First-principles data

We ran PET-OMAD-S (machine-learned potential) on L12 PdCu3 and found that its aggregate compressional wave velocity VP is 4.866 km/s, its shear sound speed (polycrystalline) is 2.348 km/s and its ΘD (elastic) is 341.2 K. Measurements on PdCu3 (disordered fcc (A1), Fm-3m) find a Debye temperature of 323 K (calorimetric).

We ran PBEsol on intermetallic LaIr2 (Fd-3m) and found that its aggregate compressional wave velocity VP is 4.340 km/s, its shear sound speed (polycrystalline) is 2.163 km/s and its ΘD (elastic) is 272.8 K.

When the hafnium titanium nitride HfTi3N2 (Amm2) is calculated with r2SCAN, the aggregate compressional wave velocity VP is 7.001 km/s, the shear sound speed (polycrystalline) is 3.936 km/s and the ΘD (elastic) is 553.7 K.

When the cesium zinc chloride CsZnCl3 (Pm-3m) is calculated with MACE-MPA-0+D3(BJ) (machine-learned potential), the aggregate compressional wave velocity VP is 4.086 km/s, the shear sound speed (polycrystalline) is 2.233 km/s and the ΘD (elastic) is 253.9 K.

When rock-salt SrO (Fm-3m) is calculated with SevenNet-l3i5+D3(BJ) (machine-learned potential), the aggregate compressional wave velocity VP is 5.702 km/s, the shear sound speed (polycrystalline) is 3.387 km/s and the ΘD (elastic) is 432.8 K. Experiment gives it a longitudinal speed of sound of 5.761 km/s (240 K, Hill average of single-crystal elastic constants), a transverse speed of sound of 3.49 km/s (240 K, Hill average of single-crystal elastic constants) and a Debye temperature of 446 K (rock salt, calorimetric, from very high temperature heat capacity).

We ran PET-OMAD-S (machine-learned potential) on 3C-SiC (F-43m) (at 4 GPa) and found that its aggregate compressional wave velocity VP is 11.89 km/s, its shear sound speed (polycrystalline) is 7.335 km/s and its ΘD (elastic) is 1112 K. Experimentally, SiC (3C, F-43m) at ambient pressure has a Debye temperature of 1200 K. Experimentally, SiC (cubic, F-43m) at ambient pressure has a longitudinal speed of sound of 11.2 km/s. Experimentally, SiC (phase not stated) at ambient pressure has a transverse speed of sound of 7.2 km/s (ceramic, armour-grade tile, density 3.155 g/cm3, ultrasonic).

When intermetallic Ca3CdHg2 (P-3m1) is calculated with PBEsol, the aggregate compressional wave velocity VP is 3.249 km/s, the shear sound speed (polycrystalline) is 1.854 km/s and the ΘD (elastic) is 207.0 K.

We ran PET-OMAD-S (machine-learned potential) on pyrite-type nickel diarsenide and found that its aggregate compressional wave velocity VP is 5.115 km/s, its shear sound speed (polycrystalline) is 2.687 km/s and its ΘD (elastic) is 358.1 K.

We ran PET-OMAD-S (machine-learned potential) on Al4SbAs3 (P-43m) and found that its aggregate compressional wave velocity VP is 5.273 km/s, its shear sound speed (polycrystalline) is 2.969 km/s and its ΘD (elastic) is 339.1 K.

When antifluorite Na2S (Fm-3m) (-2% biaxial strain in the (001) plane) is calculated with PBEsol, the aggregate compressional wave velocity VP is 5.496 km/s, the shear sound speed (polycrystalline) is 3.120 km/s and the ΘD (elastic) is 367.4 K.

When Al4Sb3P (P-43m) is calculated with PBEsol, the aggregate compressional wave velocity VP is 5.136 km/s, the shear sound speed (polycrystalline) is 2.862 km/s and the ΘD (elastic) is 316.8 K.

We ran GFN1-xTB (tight binding) on Al4AsP3 (P-43m) and found that its aggregate compressional wave velocity VP is 6.629 km/s, its shear sound speed (polycrystalline) is 3.659 km/s and its ΘD (elastic) is 437.1 K.

We ran r2SCAN on intermetallic PtCuAl2 (P3m1) and found that its aggregate compressional wave velocity VP is 4.747 km/s, its shear sound speed (polycrystalline) is 2.294 km/s and its ΘD (elastic) is 315.3 K.

When Ti4C3N (Pm-3m) is calculated with PBEsol, the aggregate compressional wave velocity VP is 10.36 km/s, the shear sound speed (polycrystalline) is 6.342 km/s and the ΘD (elastic) is 976.2 K.

We ran PBEsol on zinc-blende gallium phosphide (F-43m) and found that its aggregate compressional wave velocity VP is 6.115 km/s, its shear sound speed (polycrystalline) is 3.574 km/s and its ΘD (elastic) is 434.2 K. In the lab, it shows a longitudinal speed of sound of 6.32 km/s (298 K), a transverse speed of sound of 3.75 km/s and a Debye temperature of 435 K.

When In4SbAs3 (P-43m) is calculated with PBEsol, the aggregate compressional wave velocity VP is 3.844 km/s, the shear sound speed (polycrystalline) is 2.052 km/s and the ΘD (elastic) is 220.0 K.

When half-Heusler YNiBi (F-43m) is calculated with PBEsol, the aggregate compressional wave velocity VP is 4.255 km/s, the shear sound speed (polycrystalline) is 2.468 km/s and the ΘD (elastic) is 292.1 K.

When intermetallic HfCu2Al (Fm-3m) (with the lattice vectors of TiCu2Al) is calculated with PET-OMAD-S (machine-learned potential), the aggregate compressional wave velocity VP is 5.126 km/s, the shear sound speed (polycrystalline) is 2.374 km/s and the ΘD (elastic) is 336.7 K.

When rock-salt tin telluride is calculated with PBEsol, the aggregate compressional wave velocity VP is 3.669 km/s, the shear sound speed (polycrystalline) is 2.154 km/s and the ΘD (elastic) is 226.1 K. Experiment gives SnTe (Fm-3m) a longitudinal speed of sound of 3.23 km/s (298 K), a transverse speed of sound of 1838 m/s, or 1.838 km/s and a Debye temperature of 132 K (cubic).

We ran PET-OMAD-S (machine-learned potential) on zinc-blende aluminum phosphide (F-43m) and found that its aggregate compressional wave velocity VP is 7.711 km/s, its shear sound speed (polycrystalline) is 4.267 km/s and its ΘD (elastic) is 517.4 K. Measurements on it find a Debye temperature of 687 K (300 K).

We ran PET-OMAD-S (machine-learned potential) on the hafnium nickel germanide HfNiGe (F-43m) and found that its aggregate compressional wave velocity VP is 4.796 km/s, its shear sound speed (polycrystalline) is 2.626 km/s and its ΘD (elastic) is 344.5 K.

We ran PET-OMAD-S (machine-learned potential) on rock-salt silver bromide (Fm-3m) (pressure: 4 GPa) and found that its aggregate compressional wave velocity VP is 3.460 km/s, its shear sound speed (polycrystalline) is 1.164 km/s and its ΘD (elastic) is 142.0 K. Experimentally, AgBr (Fm-3m) at ambient pressure has a longitudinal speed of sound of 3.06 km/s (low temperature, LA phonon velocity near zone centre) and a Debye temperature of 144 K (298 K, calorimetric, fitted to room-temperature data).

We ran PET-OMAD-S (machine-learned potential) on rock-salt RbBr (Fm-3m) and found that its aggregate compressional wave velocity VP is 2.505 km/s, its shear sound speed (polycrystalline) is 1.408 km/s and its ΘD (elastic) is 136.3 K. Experiment gives it a longitudinal speed of sound of 2.591 km/s (isotropic speed), a transverse speed of sound of 1.4 km/s (at 298 K) and a Debye temperature of 136.3 K (NaCl structure, 0 K, from elastic constants, low-temperature limit).

When Sr4SeS3 (Pm-3m) is calculated with PBEsol, the aggregate compressional wave velocity VP is 4.896 km/s, the shear sound speed (polycrystalline) is 2.888 km/s and the ΘD (elastic) is 315.6 K.